Simulation summary

| crystal | symmetry | system | method | remark | result | experiment |
|---|---|---|---|---|---|---|
| B2 NiGa | Pm-3m | - | revTPSS | - | bulk modulus 183 GPa | - |
| SnPb2S3 | I4/mmm | -1.5% uniaxial strain parallel to [001] | SCAN | - | energy relative to the unstrained cell 2.795 meV/atom; uniaxial stress, positive in tension -2.326 GPa | - |
| ZnB2CSi | Pmn21 | at 6 GPa | PET-OMat-S (machine-learned potential) | doubtful: it relaxed to a cell whose proportions differ from the given one's by over 8% | volume 12 Å³/atom | - |
| Mn | Im-3m | - | PBE | not the ground state | density of states within about 0.2 eV of the Fermi level 2.057 states/eV per atom; mean Fermi velocity 2.616 10⁵ m/s; spin polarisation near the Fermi level 52.02 %; elastic constant C12 241.8 GPa; elastic constant C44 140.1 GPa; largest spin moment on one atom 0.812 μB | Mn (γ): ordered moment 2.4 μB (for Mn, antiferromagnetic) |
| Ir2PtNiSi4 | Pm | - | PW91 | doubtful: it includes the strain energy of another functional's geometry | formation energy -0.6 eV/atom | - |
| defect chalcopyrite CdAl2S4 | I-4 | - | HSE03 | - | computed band gap 3.6 eV | optical gap 3.94 eV (assuming a direct transition, at 85 K, from optical transmittance and reflectance, on a single crystal) |
| LiScF4 | R-3m | - | PBE | - | elastic constant C33 76.32 GPa; elastic constant C44 32.11 GPa; Poisson's ratio (Hill average) 0.335; longitudinal speed of sound in a polycrystal 5.572 km/s; transverse speed of sound in a polycrystal 2.775 km/s; elastic Debye temperature 410.8 K | - |
| GaSb-I | - | - | revPBE | - | volume 31 Å³/atom | - |
| HfMoSeTe3 | P3m1 | +2% (0001) biaxial strain | PBE | - | density of states within about 0.2 eV of the Fermi level 0.227 states/eV per atom | - |
| GaAlP2 | Pm | ordered, space group Pm, 56% unlike pairs | PBE+D3(BJ) | doubtful: it includes the strain energy of another functional's geometry | energy relative to the Pm order with 44% unlike pairs 0.475 meV/atom | - |
| Zn2PI | P3m1 | - | PBEsol+D3(BJ) | - | volume 24 Å³/atom | - |
| SnGe | I-4m2 | - | PET-OMat-S (machine-learned potential) | - | volume 24 Å³/atom | - |
| Mn4GaAlB4 | Cmmm | +2% (010) biaxial strain | PBEsol | - | volume 9 Å³/atom | - |
| VAl2Ge | P4/mmm | - | r2SCAN | - | volume 15 Å³/atom | - |
| Mg2SnBr6 | - | atomically thin sheet, strained -0.8% along both in-plane axes | r2SCAN+rVV10 | - | ionization potential 6.4 eV | - |
| cubic GaAs | - | - | PBEsol+D3 | - | electron effective mass 0.03 m_e | electron mass 0.068 m_e (zincblende, 300 K) |
| ZrMoMn2Ru4 | R-3m | - | PET-OMat-S (machine-learned potential) | without LO-TO splitting | highest zone-center phonon 225 cm-1 | - |
| InSc2AlN4 | P-4m2 | -0.75% (001) biaxial strain | r2SCAN | - | energy relative to the unstrained cell 0.679 meV/atom; mean in-plane stress, positive in tension -1.055 GPa | - |
| B3SbAs2 | Imm2 | - | LDA | - | computed smallest direct gap 1.357 eV | - |
| GeSi2O6 | C2 | -2% uniaxial strain parallel to [001] | PBE | - | volume 13 Å³/atom | - |
| La2PbSnO6 | R-3 | -1% (0001) biaxial strain | HSE06 | - | computed band gap 3.5 eV | - |
| Ti2CrN3 | P-3m1 | - | r2SCAN | - | magnetic moment 0.4 μB/atom | - |
| MgZn3Te4 | P3m1 | - | PBE | - | density 4.936 g/cm³; mean distance to the nearest neighbour 2.694 Å; lattice constant a 4.413 Å; lattice constant c 14.58 Å; mean distance from the Mg site to its 4 nearest neighbours 2.776 Å | - |
| Fe3PtPd4 | P4/mmm | - | PBEsol | - | density of states within about 0.2 eV of the Fermi level 0.804 states/eV per atom; spin polarisation near the Fermi level -53.81 %; largest spin moment on one atom 3.042 μB | - |
| KNaO | F-43m | - | PBE+D3(BJ) | - | computed band gap 1.8 eV | - |
| NiFe | C2/m | - | WC | - | density of states within about 0.2 eV of the Fermi level 0.876 states/eV per atom; mean Fermi velocity 3.011 10⁵ m/s; spin polarisation near the Fermi level -60.59 %; largest spin moment on one atom 2.629 μB | NiFe (alloy, Fm-3m): ordered moment 2.6 μB (for Fe, neutron diffuse scattering) |
| rock-salt PbSe | Fm-3m | - | PET-MAD-S 1.6 (machine-learned potential) | - | volume 30 Å³/atom | volume 28.71 Å³/atom (diffraction) |
| TiSiC2 | P63mc | - | PET-OMat-S (machine-learned potential) | - | shear modulus (Hill average) 79.77 GPa; Young's modulus (Hill average) 208.4 GPa; elastic constant C11 328.0 GPa; elastic constant C12 107.0 GPa; elastic constant C13 121.6 GPa; elastic constant C33 264.2 GPa | - |
| WAl | Cmmm | - | PBE | - | volume 15 Å³/atom | - |
| BaFe2TiO6 | R3 | - | SCAN | - | computed band gap 1.5 eV | - |
| TiS2 | - | sheet, on the lattice of ZrS2 | HSE06 | - | electron affinity 5.4 eV | - |
| Cr4CN3 | Pm-3m | at 7.5 GPa | LDA (VWN) | - | density of states within about 0.2 eV of the Fermi level 0.868 states/eV per atom; spin polarisation near the Fermi level 20.83 %; largest spin moment on one atom 1.600 μB | - |